At the r2SCAN meta-GGA level, KNaB10C2 in I4mm shows a static permittivity of 7.8.
At the r2SCAN+rVV10 level, HfCs2Cl4F2 in C2/m shows a volume of 28.7 Å³ per atom.
In experiments on Au2Th (P6/mmm), the volume is 22.06 Å³/atom (diffraction). At the r2SCAN meta-GGA level, Au2Th in P6/mmm shows a volume of 22.7 Å³ per atom.
At the r2SCAN, of the electrons alone, at long wavelengths level, 3R-zirconium dichloride shows a birefringence of 1.448 and a refractive index of 2.974.
At the r2SCAN meta-GGA level, SrPt2Si2 in P4/nmm shows a volume of 18.3 Å³ per atom.
At the r2SCAN+D4 level, HfSeS in P3m1 shows a density-of-states mass of the electrons of 2.16 mₑ, an electrons' least distance to the next band, among the states near their edge of 2.54 eV, an electron mass in the lightest direction of 0.45 mₑ, an electron mass in the heaviest direction of 2.39 mₑ, an electrons' distance to the next band at their edge of 2.81 eV and a density-of-states mass of the holes of 1.12 mₑ.
At the r2SCAN meta-GGA level, GaMo2C MAX phase in P6_3/mmc shows a root-mean-square Fermi velocity of 5.06 10⁵ m/s.
According to r2SCAN meta-GGA, Y2NaPS2 in P-3m1 has a density of 3.59 g/cm³, an energy above competing phases of 6 meV/atom and a cohesive energy of 5.15 eV/atom.